DFT results

We ran PBEsol on La₃Ga₂Ge₄ [C2/m] and found that its enthalpy of formation is -0.76 eV/atom. When Cu₂ZnIn₂S₅ [Cm] is calculated with r2SCAN+D4 (remark: doubtful: it includes the strain energy of another functional's geometry), the enthalpy of formation is -0.75 eV/atom. We ran LDA on CuAlGe [F4̄3m] (remark: doubtful: it includes the strain energy of another functional's geometry) and found that its enthalpy of formation is -0.12 eV/atom. We ran HSE06 on TiNbGe [P4/nmm] (remark: doubtful: it includes the strain energy of another functional's geometry) and found that its enthalpy of formation is -0.58 eV/atom. We ran HSE06 on Sc₃Hf₂N₄ [C2/m] (remark: doubtful: it includes the strain energy of another functional's geometry) and found that its enthalpy of formation is -1.77 eV/atom. We ran PBEsol on C14 Laves phase ScTc₂ [P6₃/mmc] and found that its enthalpy of formation is -0.28 eV/atom. We ran OFR2 on Y₂PtAs₂ [P6₃mc] (remark: doubtful: it includes the strain energy of another functional's geometry) and found that its enthalpy of formation is -1.43 eV/atom. We ran MACE-MPA-0 (machine-learned potential) on AgSeO₃ [P2₁/m] (remark: doubtful: it includes the strain energy of another functional's geometry) and found that its enthalpy of formation is -0.57 eV/atom. We ran PBEsol+D3(BJ) on Cs₄BeP₂ [R3̄m] (remark: doubtful: it includes the strain energy of another functional's geometry) and found that its enthalpy of formation is -0.38 eV/atom. When Mo₂C [I4/mcm] is calculated with PBEsol, the enthalpy of formation is 0.13 eV/atom. Experimentally, Mo2C (β, hexagonal, P63/mmc) has a formation enthalpy of -46 kJ/mol, or -0.159 eV/atom (298 K). We ran PET-MAD-S 1.6 (machine-learned potential) on CuSnSb [F4̄3m] and found that its enthalpy of formation is 0.14 eV/atom. When Te₂SeO₇ [Pmn2₁] is calculated with rVV10, the enthalpy of formation is -0.91 eV/atom. When Ba₂CdAsP [Ima2] is calculated with HSE06, the enthalpy of formation is -1.01 eV/atom. We ran PET-OMat-S (machine-learned potential) on NiAg₂Cu₂Al₅ [Cm] and found that its enthalpy of formation is -0.21 eV/atom. When InGa4AsSb4 [Imm2] is calculated with BEEF-vdW (remark: doubtful: it includes the strain energy of another functional's geometry), the enthalpy of formation is -0.16 eV/atom. We ran r²SCAN on Ba3Ta2CrO9 [P-3m1] and found that its enthalpy of formation is -3.13 eV/atom. When KNbO₃ [R3̄] is calculated with WC (remark: doubtful: it includes the strain energy of another functional's geometry), the enthalpy of formation is -2.57 eV/atom. When KNbO3 (orthorhombic perovskite, Amm2) is measured, the formation enthalpy is -2.769 eV/atom (powder, 298 K, oxide melt solution calorimetry with thermochemical cycle). When BaZnAl₂ [R3̄m] is calculated with r²SCAN, the enthalpy of formation is -0.21 eV/atom. We ran PBEsol on Au₂CuSn₃ [C2/m] and found that its enthalpy of formation is -0.17 eV/atom. We ran PET-OMat-S (machine-learned potential) on AlGaS₂Se [Cc] and found that its enthalpy of formation is -0.83 eV/atom. We ran AM05 on Cu₂ZnIn₂Se₅ [Cm] (remark: doubtful: it includes the strain energy of another functional's geometry) and found that its enthalpy of formation is -0.39 eV/atom. When Li₅CuSb₂S₈ [P1] is calculated with PET-OMAD-S (machine-learned potential), the enthalpy of formation is -0.75 eV/atom. We ran MACE-MPA-0 (machine-learned potential) on Ti₅Al₃ [Fmmm] and found that its enthalpy of formation is -0.30 eV/atom. We ran HSE06 on Li3Hg2In3Se8 [P-4] and found that its enthalpy of formation is -0.84 eV/atom.